Calculated properties

| compound | space group | theory | mean atomic volume [Å³ per atom] | lab value |
|---|---|---|---|---|
| Sc5Bi4Te | I4/m | PET-MAD-S 1.6 (machine-learned potential) | 27.0 | - |
| Bi$_3$SbS$_2$Se$_4$ | No. 6 | rVV10 | 28.5 | - |
| PtAg2 | P2/m | r2SCAN meta-GGA | 16.5 | - |
| MgGeN2 | P21/c | r2SCAN meta-GGA | 12.4 | - |
| Y$_2$Sc$_2$AlN$_5$ | No. 12 | r2SCAN meta-GGA | 12.1 | - |
| CaInN | No. 129 | r2SCAN meta-GGA | 18.3 | - |
| LaScO$_3$ | No. 11 | r2SCAN meta-GGA | 15.9 | LaScO3 (Pnma): volume = 13.31 Å³/atom (diffraction) |
| SrCa$_3$Pt$_2$Pd | No. 160 | r2SCAN+SOC | 24.9 | - |
| LaAu$_4$ | No. 139 | HSE06 hybrid DFT | 21.8 | - |
| Sc$_4$TaP$_3$N$_2$ | No. 44 | GGA-PBEsol | 14.8 | - |
| Sr$_5$MgSn$_2$O | No. 8 | SevenNet-l3i5 (machine-learned potential) | 30.5 | - |
| TaRu$_3$ | No. 194 | rVV10 | 15.2 | - |
| K$_2$SiAsP | No. 46 | r2SCAN meta-GGA | 28.4 | - |
| fluorite-type PtSn$_2$ | - | PET-MAD-S 1.6 (machine-learned potential) | 22.7 | volume = 22.25 Å³/atom (diffraction) |
| BiIn$_3$Sb$_2$Te$_9$ | No. 8 | rVV10 | 33.7 | - |
| NbO$_2$F | No. 74 | r2SCAN meta-GGA | 15.2 | - |